DFT results

Ru3V2Ge2 in R3m was studied in GGA-PBEsol, where its V/N equals 14.3 Å³ per atom.
Within PET-OMAD-S (machine-learned potential), Cu2Y3 in Cmmm is found to have a V/N of 23.1 Å³ per atom.
Cu3Pt in I4/mmm was studied in GGA-PBEsol, where its V/N equals 12.3 Å³ per atom.
Within PET-OMat-S (machine-learned potential), MnNi6Ga in P-6m2 is found to have a V/N of 11.3 Å³ per atom.
HfWO4 in P4/nmm was studied in DFT-LDA, where its V/N equals 10.0 Å³ per atom.
Within r2SCAN+D3(BJ), SbAs in Imm2 is found to have a V/N of 25.4 Å³ per atom. In experiments on SbAs (R-3m), the volume is 25.35 Å³/atom (diffraction).
TiCsO6I in C2 was studied in SevenNet-l3i5 (machine-learned potential), where its V/N equals 18.0 Å³ per atom.
HgMg3Te2Se2 in Cmm2 was studied in PET-OMat-S (machine-learned potential), where its V/N equals 31.3 Å³ per atom.